First-principles data

With DFT (PBEsol), we obtain for trigonal ScAl$_{5}$N$_{6}$ (P3m1, No. 156) a volume of 11.1 Å³ per atom. With DFT (PBEsol), we obtain for orthorhombic W$_{2}$RhCo$_{5}$ (Amm2, No. 38) (+1% biaxial strain parallel to (100)) a volume of 11.8 Å³ per atom. Calculations on orthorhombic AuAlBr$_{4}$ (Cmmm, No. 65) with PBE+D3(BJ) yield a volume of 27.4 Å³ per atom. With DFT (PBEsol), we obtain for rhombohedral Co$_{4}$GeSi$_{3}$ (R3, No. 146) (+3% biaxial strain parallel to (10$\bar{1}$0)) a volume of 11.3 Å³ per atom. With SevenNet-0 (machine-learned potential), we obtain for tetragonal BaAl$_{2}$SnO$_{6}$ (I$\bar{4}$2m, No. 121) a volume of 11.4 Å³ per atom. With PET-MAD-S 1.6 (machine-learned potential), we obtain for rhombohedral In$_{3}$GaO$_{6}$ (R3, No. 146) (uniaxially strained by -1.2% along [0001]) a volume of 11.8 Å³ per atom. With DFT (PBE), we obtain for hexagonal CaY$_{6}$Li (P$\bar{6}$m2, No. 187) a volume of 32.3 Å³ per atom. With rigid-ion Morse (force field), we obtain for TiSi3O8 (P3) a volume of 17.9 Å³ per atom. With PBE+D3(BJ), we obtain for trigonal In$_{8}$Se$_{5}$S$_{3}$ (P3m1, No. 156) a volume of 28.1 Å³ per atom. Calculations on cubic BaTiO3 (Pm-3m) (+1% biaxial strain in the (001) plane) with MACE-MPA-0 (machine-learned potential) yield a volume of 13.3 Å³ per atom. Experimentally, unstrained BaTiO3 (Pm-3m) has a volume of 12.86 Å³/atom (diffraction). With EAM (force field), we obtain for B2 iron monoaluminide (uniaxially strained by -1% along [001]) a volume of 13.4 Å³ per atom. As measured, unstrained FeAl (Pm-3m) has a volume of 12.32 Å³/atom (diffraction). Calculations on MoGeSi (I4mm) with DFT (PBEsol) yield a volume of 14.1 Å³ per atom. With DFT (PBEsol), we obtain for trigonal BiAsPI (P3m1, No. 156) (0.5 GPa) a volume of 25.9 Å³ per atom. Calculations on monoclinic Mn$_{3}$FeSn$_{2}$O$_{8}$ (C2/m, No. 12) with PBE+U yield a volume of 12.8 Å³ per atom. With PBE+D3(BJ), we obtain for trigonal VSn$_{2}$S$_{3}$Se$_{3}$ (P3m1, No. 156) (uniaxially strained by -2.4% along [1$\bar{1}$00]) a volume of 21.8 Å³ per atom. With DFT (PBEsol), we obtain for tetragonal Cd$_{2}$SnGeAs$_{4}$ (I$\bar{4}$, No. 82) a volume of 26.5 Å³ per atom.